| Compound | Symmetry | Case | Functional | Calculated minimum vertical band gap [eV] | experiment |
|---|---|---|---|---|---|
| MgLa₄OS₆ | P6₃mc | +3% uniaxial strain along [0001], other dimensions held | PBE0 | 4.633 | - |
| ordered Mg₀.₂₅Cd₀.₅Zn₀.₂₅S | P3m1 | -3.6% uniaxial strain along [11-20], other dimensions held | HSE06@PBE | 2.620 | - |
| ordered BiScSe₁.₅Te₁.₅ | Cm | - | r2SCAN+D3(BJ) | 0.706 | - |
| MoSeTe | - | two-dimensional structure, +0.75% uniaxial strain in its plane, at right angles to a shortest lattice vector | HSE06@PBE | 1.693 | - |
| BaSrF4 | Pmn21 | +3.6% shear strain between [010] and [100] | DFT-PBE | 6.893 | - |
| CsBSe3 | P21/c | -3% uniaxial strain along [010] | WC | 1.719 | - |
| Si2GeO6 | C222 | +1% biaxial strain in the (001) plane | HSE06@PBE | 6.443 | - |
| ordered Mg₀.₅Zn₀.₅O | R3̄m | - | HSE06@PBE | 4.873 | Mg0.5Zn0.5O (alloy, P63mc): band gap = 4.5 eV (film) |